[r²SCAN] NaGeSbTe3 [P3m1], neutral Te vacancy, Te-rich: formation energy = 1.7 eV
[HSE] Sb2Se2S [Pnma]: calculated least direct gap = 1.71 eV [expt.: Sb2Se2S (alloy, Pnma): band gap 1.25 eV (nanostructure, optical absorption)]
[RPBE] Mo2Gd2O7(111) slab [Fd-3m]: adsorption energy of CO by RPBE = -0.996 eV
[r²SCAN] Zn6Ag12Mg [R-3]: calculated band gap = 0.0 eV
[r²SCAN] Pd5Si2 [C2/c]: bulk modulus = 166 GPa
[r²SCAN] NiMnAs(210) slab [Pnma] (remark: on (210), O next to Mn, H to Ni): barrier to splitting adsorbed H2O in r2SCAN = 1.03 eV, barrier to splitting gaseous H2O in r2SCAN = 0.42 eV, transition-state energy for splitting H2O in r2SCAN = 0.422 eV
[GGA-PBEsol] CuTi2Si4 [Cmcm]: bulk modulus = 145 GPa
[band alignment in G0W0 (on r²SCAN's bands)] BaTe3 (barium tritelluride) [P-421m], (100)-oriented surface: ionisation energy by G0W0 = 6.11 eV, electron affinity by G0W0 at the most stable face = 4.46 eV
[r²SCAN] La2MgIrO6 [P21/c], (001) surface: surface energy = 1.5 J/m²
[r²SCAN] MnCoO3 [R-3]: density = 5.67 g/cm³, energy above competing phases = -5 meV/atom, cohesive energy = 5.02 eV/atom
[r²SCAN+rVV10] K2Cs(11-22) slab [P63/mmc]: surface energy = 0.1 J/m²
[r²SCAN+rVV10] ZrTi2Ge [Cmcm]: bulk modulus = 129 GPa
[r²SCAN] ordered Mg0.75Zn0.25O [Pm-3m]: calculated band gap = 3.0 eV
[r²SCAN] Co2Th5 [C2/c]: density = 11.61 g/cm³, energy above competing phases = 15 meV/atom, cohesive energy = 5.71 eV/atom, states at Fermi level = 1.07 per eV per atom
[HSE] double perovskite BiLuSr2O6: calculated least direct gap = 3.90 eV, calculated band gap with spin-orbit coupling = 3.59 eV
[r²SCAN] GeSe2 (germanium(IV) selenide) [Fdd2]: formation energy = -0.3 eV per atom [expt.: GeSe2 (phase not stated): formation enthalpy -93.2 kJ/mol, or -0.322 eV/atom (single crystal, 298.15 K, mean of two discrepant calorimetric methods, uncertainty 12 kJ/mol, fluorine combustion)]
[r²SCAN] Ir2Si [Pnma], dilute V solute: heat of solution of V = -1.55 eV, heat of solution of V at saturation = 0.66 eV, change of volume by one atom of V = 1.1 Å³
[r²SCAN] GaNi9B8 [Cmcm]: density = 7.46 g/cm³, energy above competing phases = 26 meV/atom, cohesive energy = 5.48 eV/atom, states at Fermi level = 0.45 per eV per atom
[r²SCAN] Ta3HfC4(021) slab [Cmmm]: surface energy = 1.8 J/m²
[r²SCAN] Ti3Ir3Al2 [R-3m], (01-12) surface: surface energy = 1.4 J/m²
[the study of adsorption in HSE06 (starting from r²SCAN's structures)] Al3Pt2Ca(11-3) slab [C2/m]: adsorption energy of OH by HSE06 = -1.77 eV, adsorption energy of Cl by HSE06 = -1.85 eV, adsorption energy of Cl less that of OH by HSE06 = -0.087 eV
[r²SCAN] KBO2 (potassium metaborate) [R-3c]: density = 2.40 g/cm³, energy above competing phases = -49 meV/atom, cohesive energy = 5.65 eV/atom [expt.: density 2.3 g/cm³ (298 K)]
[r²SCAN] ZnFe3 [Fm-3m]: density = 7.96 g/cm³, energy above competing phases = 55 meV/atom, cohesive energy = 3.82 eV/atom, states at Fermi level = 0.37 per eV per atom
[r²SCAN] Ti2NdLiO6 [Pmc21]: density = 5.07 g/cm³, energy above competing phases = 13 meV/atom